Computed values

Within DFT (PBEsol), spinel CuV2S4 is found to have a volume per atom of 16 Å^3/atom. Within DFT-LDA, Na2W2O7 in Cmce is found to have a volume per atom of 14 Å^3/atom. Measurements on Na2W2O7 (Cmce) find a volume of 14.36 Å³/atom (diffraction). beta-silver monoiodide in P6_3mc, hexagonal was studied in SCAN, where its formation enthalpy equals -0.2 eV per atom. When it is measured, the formation enthalpy is -14.77 kcal/mol (iodargyrite, 298 K). Within r2SCAN meta-GGA, double perovskite strontium yttrium niobate (remark: of the electrons alone, at long wavelengths) is found to have an optical index n of 2.05 and a double refraction of 0.0106. Na2In2GeSe6 in Cc, monoclinic (on the r2SCAN+rVV10 structure) was studied in G₀W₀@HSE06, where its computed lowest direct bandgap equals 3.20 eV. In the lab, it shows a band gap of 2.47 eV (monoclinic). Within r2SCAN0, AgAsSe2 in R-3m, rhombohedral is found to have a computed band-gap energy of 1.1 eV. In the lab, AgAsSe2 (rocksalt (B1), Fm-3m) shows a band gap of 0.9 eV. Within SCAN, dithallium sulfide (Tl2S) in R3, rhombohedral is found to have an a-axis length of 12.344 Å and a c-axis lattice parameter of 18.467 Å. In experiments on Tl2S (R3), a = 12.2, c = 18.17 Å (distorted anti-CdI2 type). Rb2CuVS4 in Fddd was studied in AM05, where its computed band-gap energy equals 1.3 eV.